Computed values

K2NiF4-type dicalcium germanate, +1.5% uniaxial strain along [110], other dimensions held; GGA-PBEsol; theoretical bandgap energy: 3.1 eV
orthorhombic GaInTe2 (I222, orthorhombic), at 0.5 GPa; LDA; theoretical bandgap energy: 0.0 eV
SrCaNi2Al6 (Amm2), on the lattice of SrCaPt2Al6; LDA; theoretical bandgap energy: 0.0 eV
Mo2FePt9 (P4/mmm), on the lattice of Cr2FePt9; GGA-PBEsol (remark: doubtful); theoretical bandgap energy: 0.0 eV
Cs2RbTl3I6 (C2/m); optB88-vdW; theoretical bandgap energy: 3.0 eV
orthorhombic YBa4SbO8 (Cmmm, orthorhombic); TASK; theoretical bandgap energy: 4.8 eV
tetragonal SnPbLi2S2Se2 (P-42m, tetragonal), P2 order with 67% unlike pairs; HSE; theoretical bandgap energy: 2.4 eV
SrGa6 (Pm-3m), on the lattice of KGa6; r²SCAN; theoretical bandgap energy: 0.0 eV
rhombohedral WMg3O6 (R3, rhombohedral); B1WC; theoretical bandgap energy: 4.8 eV
rhombohedral GeI3 (R-3, rhombohedral), +3% biaxial strain in the (10-10) plane, other dimensions held; HSE06+D3; theoretical bandgap energy: 3.0 eV
SrSO (Imm2), on the lattice of CaSO; MS1; theoretical bandgap energy: 2.0 eV
Sr3GeO (Pnma), at 4 GPa; MN12-SX; theoretical bandgap energy: 0.7 eV
tetragonal NiRb3O2 (P4_2/mnm, tetragonal), spins alternating (001) planes; LDA; theoretical bandgap energy: 0.0 eV
rhombohedral Al5As2Sb3 (R-3m, rhombohedral), -2% uniaxial strain along [0001]; GGA-PBEsol; theoretical bandgap energy: 0.0 eV
trigonal CrSeS (P3m1, trigonal), on the lattice of VSeS; rev-vdW-DF2; theoretical bandgap energy: 0.0 eV
Ti7NbS8 (P-6m2); SCAN; theoretical bandgap energy: 0.0 eV
zinc-blende GaN (F-43m); GGA-PBEsol; theoretical bandgap energy: 1.7 eV; vs experimental value: band gap = 3.3 eV (zincblende, 0 K, direct)
beta-acetonitrile (ethanenitrile), at 4 GPa; GW (G₀W₀@HSE06); theoretical bandgap energy: 10.0 eV
Ni2Cu2Al3 (I4mm), -1.2% biaxial strain in the (001) plane; TM; theoretical bandgap energy: 0.0 eV
NbMoCN (P3m1); HSE; theoretical bandgap energy: 0.0 eV
ZrZn2 (Fd-3m), on the lattice of ZrCo2; GGA-PBEsol; theoretical bandgap energy: 0.0 eV; vs experimental value: unstrained ZrZn2 (phase not stated): band gap = 0 eV (a metal, no gap)
tetragonal SbSO (I4/mmm, tetragonal); HSE (remark: doubtful); theoretical bandgap energy: 0.4 eV
tetragonal Ga2AuAgSe4 (I-4, tetragonal), +0.75% uniaxial strain along [100]; HSE; theoretical bandgap energy: 0.8 eV
orthorhombic HgMgTe2 (Pmn2_1, orthorhombic), +0.75% uniaxial strain along [010]; PBEsol+D3; theoretical bandgap energy: 0.7 eV
orthorhombic TaSe5 (Cmcm, orthorhombic); HISS; theoretical bandgap energy: 0.0 eV
orthorhombic In4AuLiBa2 (Amm2, orthorhombic); HSE; theoretical bandgap energy: 0.0 eV
tetragonal Pb2SeTe (P4/mmm, tetragonal); HSEsol; theoretical bandgap energy: 0.5 eV; vs experimental value: PbSe0.5Te0.5 (alloy, Fm-3m): band gap = 0.3 eV (300 K, optical gap)
tetragonal Ti5Te4 (I4/m, tetragonal); HSE; theoretical bandgap energy: 0.0 eV
trigonal Sn3TiSSe7 (P3m1, trigonal), +1.5% biaxial strain in the (0001) plane, other dimensions held; HSE06+D3; theoretical bandgap energy: 0.9 eV
monoclinic Sn3Mg3Se2Te4 (C2/m, monoclinic); SOGGA11; theoretical bandgap energy: 0.0 eV
rhombohedral Mg3Be2Se2Te3 (R3m, rhombohedral), on the lattice of Be2Cd3Se2Te3; HSE; theoretical bandgap energy: 2.2 eV
triclinic Ba4Si2N4Br2ICl (P1, triclinic), on the lattice of Ba4C2N4Br2ICl; HSE; theoretical bandgap energy: 3.4 eV